Volume: calculated and measured

TmPt2 (Fd-3m). Calculations give 18.19 Å³/atom with r2SCAN meta-GGA, 18.21 Å³/atom with PBE0 and 18.61 Å³/atom with DFT (PBE). In the lab it is 17.97 Å³/atom (diffraction).

Ba4Cu3Ge20 (Pm-3n). Calculations give 21.48 Å³/atom with DFT-LDA, 22.79 Å³/atom with HSE06 hybrid DFT and 22.17 Å³/atom with DFT (PBEsol). In the lab it is 22.53 Å³/atom (diffraction).

TbGa2 (P6/mmm). Calculations give 20.84 Å³/atom with r2SCAN meta-GGA, 21.22 Å³/atom with DFT (PBE) and 20.22 Å³/atom with DFT (PBEsol). Experiment gives 20.25 Å³/atom (diffraction).

face-centered tetragonal In. Calculations give 25.57 Å³/atom with DFT (PBEsol), 27.5 Å³/atom with DFT (PBE) and 26.64 Å³/atom with HSE06 hybrid DFT. Experiment gives 26.14 Å³/atom (diffraction), 25.49 Å³/atom (diffraction) and 26.02 Å³/atom (diffraction).